O1-NiO2 (P-3m1), +3% shear strain between [11-20] and [0001]; MACE-MPA-0+D3(BJ) (machine-learned potential) (remark: doubtful: it relaxed to a cell whose proportions differ from the given one's by over 8%); wavenumber of the lowest-lying optical phonon at the Brillouin zone centre (negative if imaginary): 433.6 cm^-1
ordered PtGeTe0.5S0.5 (P21); PET-MAD-S 1.6 (machine-learned potential); shear modulus (VRH average): 68.93 GPa; Young's modulus (Voigt–Reuss–Hill average): 174.9 GPa; largest normal-mode wavenumber at the simulation cell's Brillouin-zone center: 298.9 cm^-1; energy relative to the composition-weighted average of PtGeTe and PtGeS in their P213 forms: 53.84 meV per atom; polycrystalline Poisson's ratio ν (Hill average): 0.269; longitudinal wave velocity of the polycrystalline aggregate: 4.656 km/s
InAlO3 (R3m), ε_[11-20] = +1.5%, uniaxial; WC; calculated direct band gap: 2.365 eV
ordered SnCdS0.5Se1.5 (R3m), in the Sn2Ge2SSe3 lattice; r2SCAN; calculated direct band gap: 0.791 eV
CoFI (P21/m); rVV10 (remark: without LO-TO splitting); maximum zone-center phonon frequency (no LO-TO splitting): 349 cm^-1
AlB3N4 (P-43m), ε_[111] = -3%, uniaxial; r2SCAN; calculated direct band gap: 3.901 eV
Ta4CoSi (I422); PBEsol; wavenumber of the lowest-lying optical phonon at the Brillouin zone centre (negative if imaginary): 90.53 cm^-1
LaLu3S4F4 (Imm2); PBEsol; conduction-band effective mass: 0.38 mₑ
TiMo7 (P4/mmm); PET-OMat-S (machine-learned potential); volume: 15.7 A^3/atom
monoclinic gallium sesquioxide, +2% biaxial (001) strain at constant perpendicular cell length; PBEsol; strain energy Es: 10.12 meV per atom; average in-plane normal stress (+ tensile, − compressive): 7.413 GPa
ordered GaP0.75As0.25 (P3m1), +1% (11-20) biaxial strain; PBEsol (remark: doubtful); total (electronic + ionic) dielectric constant: 13.1
LaHfTaO6 (P42nm); PBEsol; conduction-band effective mass: 2.03 mₑ
alpha-calcium metal, ε_[111] = +1.5%, uniaxial; HSEsol; calculated band-gap energy: 0.00 eV; vs expt.: unstrained Ca (Fm-3m): band gap 0 eV (a metal, no gap)
VW (Fd-3m); r2SCAN; unit-cell parameter a: 6.155 Å; calculated density: 13.38 g/cm3; avg. NN distance rNN: 2.665 Å
Mo2PtNi (Pmmm); r2SCAN; E_f: -0.13 eV/atom
Ba2Ca2As2O (I4/mmm); r2SCAN (remark: without LO-TO splitting); maximum zone-center phonon frequency (no LO-TO splitting): 323 cm^-1
B2 ruthenium monoaluminide; r2SCAN; electron-phonon coupling constant λ: 0.382; electronic mean free path at room temperature: 8.887 nm
NiGaSn (F-43m); r2SCAN+rVV10; calculated band-gap energy: 0.00 eV
Ga2BAs3 (Imm2); HSE06; calculated band-gap energy: 1.24 eV
MnAlSn (Pnma); HSE06; calculated direct band gap: 1.913 eV
γ''-NbNi3, ε_[110] = -0.5%, uniaxial; LDA; DOS within ~0.2 eV of EF: 0.405 states/eV per atom; average vF: 4.154 10⁵ m/s; strain energy Es: 0.275 meV per atom; σ_uniaxial (tensile > 0): -1.531 GPa
Sr5MgO6 (C2/m); PET-MAD-S 1.6 (machine-learned potential); incompressibility: 96 GPa
half-Heusler NbIrGe (F-43m); HSE06; calculated band-gap energy: 1.34 eV
Pb4GeSe3Te2 (R3m), in the Pb4SnSe3Te2 lattice; r2SCAN; wavenumber of the lowest-lying optical phonon at the Brillouin zone centre (negative if imaginary): -84.92 cm^-1
LaHI2 (R3m); rVV10; shear modulus (VRH average): 14.86 GPa; Young's modulus (Voigt–Reuss–Hill average): 37.39 GPa; single-crystal elastic constant C11: 68.06 GPa; single-crystal elastic constant C12: 17.54 GPa; single-crystal elastic constant C13: 10.13 GPa
Co2PdAl3 (P4/mmm); MACE-MPA-0 (machine-learned potential); shear modulus (VRH average): 79.66 GPa; Young's modulus (Voigt–Reuss–Hill average): 208.1 GPa; single-crystal elastic constant C11: 265.6 GPa; single-crystal elastic constant C12: 130.2 GPa; single-crystal elastic constant C13: 148.7 GPa; single-crystal elastic constant C33: 223.9 GPa
ordered Ba0.5Ca0.5BiO2I (Amm2), +1% (001) biaxial strain; r2SCAN; strain energy Es: 1.609 meV per atom; average in-plane normal stress (+ tensile, − compressive): 1.081 GPa
ordered In0.2Al0.8Sb0.2As0.8 (R3m), +1% biaxial (11-20) strain at constant perpendicular cell length; PET-OMAD-S (machine-learned potential); wavenumber of the lowest-lying optical phonon at the Brillouin zone centre (negative if imaginary): 36.66 cm^-1
LaIrSiN (P4/nmm); optB88-vdW; DOS within ~0.2 eV of EF: 0.314 states/eV per atom
MgScHf2N (P4/mmm); r2SCAN+SOC; DOS within ~0.2 eV of EF: 0.469 states/eV per atom
Zn2HfO4 (Cmmm); PBEsol; incompressibility: 170 GPa
Sn3HfO8 (C2/m); HSE03+SOC; calculated direct band gap: 3.525 eV